Simulation summary

SCAN run on rhombohedral TaNbC2 (space group R-3m) (remark: doubtful: it includes the strain energy of another functional's geometry) finished: enthalpy of formation = -0.65 eV atom⁻¹
optB86b-vdW run on tetragonal Mn2NiPd (space group P4/mmm) (remark: doubtful: it includes the strain energy of another functional's geometry) finished: enthalpy of formation = -0.08 eV atom⁻¹
PET-OMat-S (machine-learned potential) run on hexagonal MgMn6Ga3As3 (space group P-6m2) finished: lowest q = 0 optical phonon frequency ν_opt (minus sign if imaginary) = 94.25 cm-1
GGA-PBEsol run on orthorhombic VPtNi (space group Pmmm) finished: average volume per atom = 12.7 A^3/atom
SCAN run on rhombohedral ZnSnO3 (space group R32) finished: calculated band gap = 1.48 eV [measured: ZnSnO3 (R-3): optical gap = 3.7 eV (at an unstated temperature, by optical absorption)]
GGA-PBEsol run on sphalerite (ZnS), -0.75% uniaxial strain parallel to [111] finished: average volume per atom = 19.2 A^3/atom [measured: unstrained ZnS (F-43m): volume = 19.78 Å³/atom (diffraction)]
DFT-LDA run on tetragonal Mo3Al5 (space group P4/mmm), [110]–[001] shear strain: +3% finished: average DOS within approximately ±0.2 eV of the Fermi level = 0.658 states/eV per atom, E(ε) − E(0) = 3.537 meV atom⁻¹, stress in shear = 2.595 GPa
PET-MAD-S 1.6 (machine-learned potential) run on CaSrF4 (space group R-3m) finished: enthalpy of formation = -4.26 eV atom⁻¹
RPBE run on rhombohedral In2CTe (space group R-3m) finished: calculated band gap = 0.00 eV
GGA-PBE run on Ni finished: average volume per atom = 10.9 A^3/atom [measured: volume = 10.94 Å³/atom (diffraction)]
GLLB-SC run on Ruddlesden-Popper Sr2TiO4 (space group I4/mmm), at 2 GPa finished: calculated smallest valence-to-conduction band gap at the same k-point = 4.228 eV
PET-OMAD-S+D3(BJ) (machine-learned potential) run on ScSbSe2Te (space group R3m) finished: incompressibility = 44 GPa
GLLB-SC run on monoclinic In2GaAlN4 (space group Cm) finished: harmonic mean of the directional hole effective masses = 0.415 m0
revPBE run on hexagonal K10N3I (space group P-6m2), +2.4% uniaxial strain parallel to [0001] finished: E(ε) − E(0) = 1.367 meV atom⁻¹, axial stress under uniaxial loading (tensile positive) = 0.452 GPa
GGA-PBE run on monoclinic Al8As5Sb3 (space group Cm) finished: CBM effective mass = 0.10 m0
PBE+U run on NaRh3Mn2O8 (space group R3m) finished: maximum local spin moment = 4.560 Bohr magnetons
GGA-PBE run on tetragonal SrCaTi2O6 (space group I-42m), -3% isotropic strain within the (001) plane finished: calculated smallest valence-to-conduction band gap at the same k-point = 2.319 eV
GGA-PBEsol run on Ba2BiVO6 (space group P4/mmm) finished: lattice parameter a = 4.208 Å, c lattice constant = 8.242 Å, calculated density = 7.174 g/cm³, ⟨d_NN⟩ = 2.153 Å
PBE+D3(BJ) run on orthorhombic HfZrSi2O8 (space group Amm2), under 1.5 GPa finished: average volume per atom = 10.8 A^3/atom
GGA-PBE run on Li2AgGe (space group R-3m) finished: lattice parameter a = 4.480 Å, c lattice constant = 43.09 Å, calculated density = 5.171 g/cm³, ⟨d_NN⟩ = 2.645 Å, shortest Li nearest-neighbour distance = 2.647 Å, longest Li–X distance (X = first-shell neighbor) = 3.285 Å [measured: a = 4.442, c = 42.71 Å (150 K, diffraction)]
GGA-PBE run on Sr6SiGeO2 (space group Pmma), +1.6% biaxial strain in the (001) plane finished: E(ε) − E(0) = 3.680 meV atom⁻¹, average in-plane normal stress (+ tensile, − compressive) = 1.397 GPa
HSE run on elpasolite Rb2NaAlF6 (space group Fm-3m) finished: calculated band gap = 9.34 eV
PET-MAD-S 1.6 (machine-learned potential) run on trigonal CuIn2 (space group P-3m1), under 2 GPa (remark: without LO-TO splitting) finished: highest phonon wavenumber at q = 0 (without LO–TO splitting) = 202 cm-1
GGA-PBEsol run on monoclinic TiNbN2 (space group C2/m), +1.5% uniaxial strain parallel to [010] finished: lattice parameter a = 9.987 Å, b-axis lattice constant = 3.078 Å, c lattice constant = 5.276 Å, calculated density = 7.025 g/cm³, ⟨d_NN⟩ = 2.116 Å, shortest N nearest-neighbour distance = 2.071 Å
GGA-PBE run on trigonal Mo3RuCo2Si3 (space group P3m1) finished: calculated band gap = 0.00 eV
GGA-PBE run on trigonal InGaPSb (space group P3m1), -2% isotropic strain within the (0001) plane finished: lattice parameter a = 4.188 Å, c lattice constant = 7.242 Å, calculated density = 5.092 g/cm³, ⟨d_NN⟩ = 2.571 Å, shortest Sb nearest-neighbour distance = 2.698 Å, longest Sb–X distance (X = first-shell neighbor) = 2.751 Å
GFN1-xTB (tight binding) run on trigonal Ga2AlAs3 (space group P3m1), +2% uniaxial strain parallel to [11-20] finished: lowest q = 0 optical phonon frequency ν_opt (minus sign if imaginary) = 42.77 cm-1
PBE+U run on Rb3MgMn2F9 (space group P63/mmc) finished: lattice parameter a = 6.067 Å, c lattice constant = 14.91 Å
GGA-PBEsol run on WSSe, isolated sheet (remark: without LO-TO splitting) finished: highest phonon wavenumber at q = 0 (without LO–TO splitting) = 419 cm-1
r²SCAN run on tetragonal Tc2Al (space group I4/mmm) finished: lowest q = 0 optical phonon frequency ν_opt (minus sign if imaginary) = 269.7 cm-1
PET-OMat-S (machine-learned potential) run on InN, +1.2% isotropic strain within the (0001) plane finished: E(ε) − E(0) = 3.132 meV atom⁻¹, average in-plane normal stress (+ tensile, − compressive) = 2.614 GPa
r²SCAN run on monoclinic Ge4Si3C (space group Cm), -3.6% isotropic strain within the (001) plane finished: lattice parameter a = 13.32 Å, b-axis lattice constant = 3.622 Å, c lattice constant = 6.508 Å, calculated density = 4.519 g/cm³, ⟨d_NN⟩ = 2.147 Å, shortest Si nearest-neighbour distance = 1.930 Å